With DFT (PBEsol), we obtain for a freestanding sheet of ScSbTe₃ an ionization energy of 5.24 eV.
Calculations on GeSc₂Se₂Te₂ in Imm2 (uniaxial [001] strain of -3.6%) with B3LYP yield a computed band gap of 1.50 eV.
Calculations on 2H-AgGaO2 in P63/mmc with SevenNet-0 (machine-learned potential) yield a volume of 12.6 Å³/atom. Experiment gives AgGaO2 (Pna21) a volume of 13.59 Å³/atom (293 K, diffraction).
Calculations on MoMnB₂ in I4̄m2 with DFT (PBEsol) yield a formation energy of -0.55 eV/atom.
Calculations on NiSe in P4₂/mmc (uniaxial [001] strain of -1.5%) with DFT (r2SCAN) yield a volume of 18.5 Å³/atom. Measurements on unstrained NiSe (P63/mmc) find a volume of 15.51 Å³/atom (diffraction).
Calculations on W₂ThLaB₈ in Amm2 (+1.5% biaxial strain in (001), no Poisson relaxation) with DFT (LDA) yield a density of states within about 0.4 eV of the Fermi level of 0.260 states/eV per atom.
With HSE06@PBE, we obtain for TaNbO5 in Pmc21 (+1.5% uniaxial strain along [010], other dimensions held) a computed smallest direct gap of 4.563 eV.
With PET-OMat-S+D3(BJ) (machine-learned potential), we obtain for ordered InTe₀.₂₅Se₀.₂₅S₀.₅ in P3m1 (P3m1 chemical order, 12% hetero-pairs) a formation energy of -0.47 eV/atom.
Calculations on Pt7NiGeSi7 in Pm (+1.2% uniaxial strain along [010]) with DFT (PBE) yield a longest distance from Si to its first shell of neighbours of 2.951 Å and a mean transverse strain of -0.427 %.
With DFT (PBE), we obtain for Hf₄CN₃ in Pm3̄m a formation energy of -1.74 eV/atom.
With optB88-vdW, we obtain for Sc3Al2BN6 in Cm a computed band gap of 2.25 eV.
With DFT (PBEsol), we obtain for CoHfBe₂ in Fm3̄m (remark: without LO-TO splitting) a highest zone-center phonon frequency of 541 cm-1.
Calculations on KBiHf2O6 in P4/mmm with mBJ (remark: doubtful) yield a hole mass (harmonic mean over directions) of 1.984 m_e.
Calculations on Sn2SSe in P21/c with PET-MAD-S 1.6 (machine-learned potential) (remark: doubtful: it relaxed to a cell whose proportions differ from the given one's by over 8%) yield a volume of 26.8 Å³/atom.
Calculations on GaAlN2 in Pm with HSE06@PBE yield a computed smallest direct gap of 4.295 eV.
Calculations on Ti₄C₃N in R3̄m (under biaxial strain of -1% in the (0001) plane) with CHGNet 0.3.0 (machine-learned potential) yield a volume of 9.9 Å³/atom.
Calculations on ordered Zn₀.₅Hg₀.₅S₀.₅Te₀.₅ in P4/mmm with DFT (PBEsol) (remark: without LO-TO splitting) yield a highest zone-center phonon frequency of 229 cm-1.
With DFT (PBEsol), we obtain for Ge₇C in Amm2 a volume of 20.0 Å³/atom.
Calculations on hcp Tc in P63/mmc with WC+SOC yield a density of states within about 0.2 eV of the Fermi level of 0.961 states/eV per atom and a mean Fermi velocity of 5.112 10⁵ m/s.
Calculations on Si₃Ge₂Sn in Imm2 with DFT (PBEsol) yield a formation energy of 0.07 eV/atom.
With PET-OMat-S (machine-learned potential), we obtain for CoRuSi₂ in P2₁ (-4.5% biaxial strain in (001), no Poisson relaxation) an energy relative to the unstrained cell of 85.34 meV/atom and a mean in-plane stress, positive in tension of -28.60 GPa.
With DFT (PBE), we obtain for Al8N5P3 in P3m1 a volume of 13.9 Å³/atom.
Calculations on ordered SnSSe₀.₅Te₀.₅ in P3m1 (P3m1 chemical order, 30% hetero-pairs) with r2SCAN+rVV10 (remark: doubtful: it includes the strain energy of another functional's geometry) yield an energy relative to the P3m1 order with 40% unlike pairs of 0.832 meV/atom.
Calculations on V₂In₂O₃S₃ in C2 (ferromagnetically ordered) with DFT (PBE) yield a density of states within about 0.4 eV of the Fermi level of 0.391 states/eV per atom, a spin polarisation near the Fermi level of 80.87 % and a largest spin moment on one atom of 1.373 μB.